1. Heusler Ni2MnSn (#225): GGA-PBEsol unit cell dimension a 5.959 Å, density ρ 9.133 g/cm³, average nearest-neighbor distance 2.581 Å, distance from tin to the closest atom in its first coordination shell 2.581 Å, longest Sn bond length in the first coordination shell 2.581 Å; vs lab value: a = 6.053 Å (L21, 298 K)
2. HfCrFe2 (P4/mmm), -3.6% uniaxial strain along [001]: GGA-PBEsol mean density of states in a window of roughly ±0.2 eV centred on E_F 1.241 states/eV per atom, ⟨v_F⟩ 1.854 10⁵ m/s, strain energy per atom 12.23 meV/atom, tension-positive uniaxial stress -7.966 GPa
3. NbAsO5 (#129), lattice fixed to that of NbPO5: r²SCAN (remark: doubtful) hole effective mass m_h* harmonically averaged over directions 1.840 m₀
4. EuIn2As2 (#194), uniaxial [1-100] strain of +2%: GGA-PBEsol net magnetization 1.4 Bohr magnetons per atom; vs lab value: unstrained EuIn2As2 (P63/mmc): saturation moment per atom 1.38 μB (single crystal, in a saturating field, 2 K, magnetization isotherm)